Simulation summary

orthorhombic Mn1 O4 S1 (Cmcm) was studied in PBE, where its atomic volume equals 13 Å3/atom. As measured, it has a volume of 12.09 Å³/atom (diffraction).

tetragonal Gd1 Sb1 Sc1 (P4/nmm) was studied in r2SCAN, where its atomic volume equals 26 Å3/atom.

Within r2SCAN, orthorhombic Au4 La3 Sn4 (Immm) is found to have an atomic volume of 25 Å3/atom.

Within PBEsol, tetragonal As2 Nb1 Ru2 Zr1 (P-4m2) is found to have an atomic volume of 18 Å3/atom.

Within r2SCAN, triclinic Ga2 Ni1 Se4 (P1) is found to have an atomic volume of 24 Å3/atom.

hexagonal Co1 Hg1 Se1 Zr6 (P-6) was studied in r2SCAN, where its atomic volume equals 20 Å3/atom.

Within r²SCAN+rVV10, monoclinic K2 O7 S2 (C2) is found to have an atomic volume of 16 Å3/atom. Measurements on K2 O7 S2 (C2/c) find a volume of 14.95 Å³/atom (diffraction).

Within r²SCAN+rVV10, Pt2SnTe2 (P63/mmc) is found to have an atomic volume of 23 Å3/atom.

monoclinic Ba1 Cs1 Se4 V1 (P21/m) was studied in PBE, where its atomic volume equals 36 Å3/atom.

Within r2SCAN, tetragonal Cd2 Cs5 F9 (I4/mmm) is found to have an atomic volume of 22 Å3/atom.

CuBr-IV was studied in r²SCAN+D4, where its atomic volume equals 22 Å3/atom. Experiment gives CuBr (F-43m) a volume of 23.03 Å³/atom (diffraction).

Within r²SCAN+D4, MoSbTe2 (P-3m1) is found to have an atomic volume of 28 Å3/atom.

Within PBEsol, Na3Sr(SO4)2F (Fmm2) is found to have an atomic volume of 14 Å3/atom.

orthorhombic Mn1 Ni2 O4 (Imma) was studied in r²SCAN+U, where its atomic volume equals 10 Å3/atom.

monoclinic I3 Nb1 (C2/m) was studied in r²SCAN+D4, where its atomic volume equals 36 Å3/atom.

monoclinic Be2 Cr1 N4 Zn1 (Pc) was studied in r2SCAN, where its atomic volume equals 9 Å3/atom.